{"compound": "GeNb₃C₃Sn", "space_group": "Amm2, No. 38", "method": "HSE06", "mean atomic volume [Å^3/atom]": 16.7}
{"compound": "rhombohedral BiFeO3", "space_group": "R3c", "system": "+2% biaxial strain in the (10-10) plane", "method": "r²SCAN+rVV10", "mean atomic volume [Å^3/atom]": 12.5, "experimental value": "unstrained BiFeO3 (R3c): volume 12.47 Å³/atom (295 K, diffraction)"}
{"compound": "Ru5Cu3", "space_group": "Amm2", "method": "HSE06", "mean atomic volume [Å^3/atom]": 13.0}
{"compound": "B20 osmium monosilicide", "method": "PBEsol", "mean atomic volume [Å^3/atom]": 13.3, "experimental value": "volume 13.22 Å³/atom (diffraction)"}
{"compound": "Sn₂Ge₃SeTe₄", "space_group": "R3m, No. 160", "system": "-2.4% equibiaxial strain in (112̄0)", "method": "rVV10", "mean atomic volume [Å^3/atom]": 29.2}
{"compound": "c-boron arsenide", "method": "GFN1-xTB (tight binding)", "mean atomic volume [Å^3/atom]": 13.1, "experimental value": "volume 13.63 Å³/atom (diffraction)"}
{"compound": "Zr₂TaSi₂", "space_group": "P4/mbm, No. 127", "method": "PET-OMat-S (machine-learned potential)", "mean atomic volume [Å^3/atom]": 17.7}
{"compound": "BaLiSi", "space_group": "P6₃/mmc, No. 194", "method": "r²SCAN+SOC", "mean atomic volume [Å^3/atom]": 29.1}
{"compound": "Ca3In6BiSb2", "space_group": "C2/m", "method": "r²SCAN", "mean atomic volume [Å^3/atom]": 27.4}
{"compound": "YCuOSe", "space_group": "P4/nmm, No. 129", "system": "under 10 GPa pressure", "method": "SevenNet-l3i5 (machine-learned potential)", "mean atomic volume [Å^3/atom]": 15.2}
{"compound": "SrSbN", "space_group": "P2₁/m, No. 11", "method": "PBEsol", "mean atomic volume [Å^3/atom]": 23.3}
{"compound": "RbLi₂InBr₅Cl", "space_group": "P1, No. 1", "system": "under 2 GPa pressure", "method": "WC", "mean atomic volume [Å^3/atom]": 27.6}
{"compound": "Sc₂InAlN₄", "space_group": "Pm, No. 6", "method": "r²SCAN", "mean atomic volume [Å^3/atom]": 13.5}
{"compound": "Cu4Si", "space_group": "I4/m", "system": "+1.5% uniaxial strain along [001]", "method": "HSE06", "mean atomic volume [Å^3/atom]": 12.0}
{"compound": "AgHg2InSe4", "space_group": "I-42m", "method": "LC-ωPBE", "mean atomic volume [Å^3/atom]": 27.4}
{"compound": "ZnIn₃PTe₄", "space_group": "P1, No. 1", "method": "PBEsol", "mean atomic volume [Å^3/atom]": 30.9}
{"compound": "RhNi₇", "space_group": "Fm3̄m, No. 225", "method": "PBEsol", "mean atomic volume [Å^3/atom]": 10.9}
{"compound": "NbSiSe", "space_group": "P4/nmm", "method": "r²SCAN+D3(BJ)", "mean atomic volume [Å^3/atom]": 18.2}
{"compound": "SrHgAsI", "space_group": "R3̄m, No. 166", "method": "rVV10", "mean atomic volume [Å^3/atom]": 33.6}
{"compound": "Ga3P2Sb", "space_group": "I-4m2", "system": "+1.6% biaxial strain in the (001) plane", "method": "r²SCAN", "mean atomic volume [Å^3/atom]": 23.3}
{"compound": "Zr₂SnPtSe₈", "space_group": "P3m1, No. 156", "system": "+3% equibiaxial strain in (0001)", "method": "BEEF-vdW", "mean atomic volume [Å^3/atom]": 28.2}
{"compound": "InGa₂AlSb₄", "space_group": "Pmm2, No. 25", "method": "PET-MAD-S 1.6 (machine-learned potential)", "mean atomic volume [Å^3/atom]": 30.5}
{"compound": "Mn₂FeNi", "space_group": "Pmm2, No. 25", "system": "under 4 GPa pressure", "method": "OFR2", "mean atomic volume [Å^3/atom]": 10.0}
{"compound": "Re2NiSn3", "space_group": "Cmmm", "method": "SevenNet-0 (machine-learned potential)", "mean atomic volume [Å^3/atom]": 20.0}